crystal, space group, case, theory, calculated smallest direct gap [eV], measured
HfZr2SiO8, P-4m2, keeping the HfZr2TiO8 lattice, PBE, 1.274, -
PbGePBr, Pmn2_1, (010)-plane biaxial strain: +2%, HSE06@PBE, 1.409, -
cubic perovskite barium titanium oxide, -, "ε = -3.6% along [110], all other strain components zero", HSE03, 2.892, "unstrained BaTiO3 (Pm-3m): band gap = 3.41 eV (thermal gap from high-temperature equilibrium conductivity (above 600 C), conductivity minimum vs PO2)"
Zn6S4TeSe, R3, -, GLLB-SC, 2.626, -
wurtzite gallium(III) arsenide, -, -, PBE0, 1.337, "GaAs (F-43m): band gap = 1.42 eV (300 K, bulk)"
ordered Hf0.25Zr0.75O2, C222, "(100) in-plane biaxial strain of +3%, no out-of-plane cell relaxation", LDA, 3.936, -
ZrSnS2Se2, P3m1, -, PBE0@PBE, 2.815, -
orthorhombic tridymite (SiO2), C2221, "+1.6% uniaxial strain along [100], other dimensions held", HSE06, 7.306, "unstrained SiO2 (P42/mnm): optical gap = 8.75 eV (single crystal, 290 K, optical absorption threshold)"